Simulation summary

Task: estimate the PBEsol result for strontium zinc tungstate (Sr2ZnWO6) (Fm-3m, No. 225).
Answer: average high-frequency dielectric constant 4.795, n_avg (long-wavelength limit, mean over directions) 2.190 and n_e − n_o 0.000

Q: What does PBE+D3(BJ) give for LiH2N (Fddd)?
A: The average high-frequency dielectric constant is 2.743 and the n_avg (long-wavelength limit, mean over directions) is 1.656.

Q: What does PBE give for Ba2ZrTiO6 (Fm-3m)?
A: The average high-frequency dielectric constant is 5.651, the n_avg (long-wavelength limit, mean over directions) is 2.377 and the n_e − n_o is 0.000.

Q: What does PBE give for Cd2SSe (Cm, No. 8) (remark: doubtful)?
A: The average high-frequency dielectric constant is 7.021 and the n_avg (long-wavelength limit, mean over directions) is 2.650.
Experiment gives Cd2SSe (alloy, P63mc) a refractive index of 2.35 (film, transmission).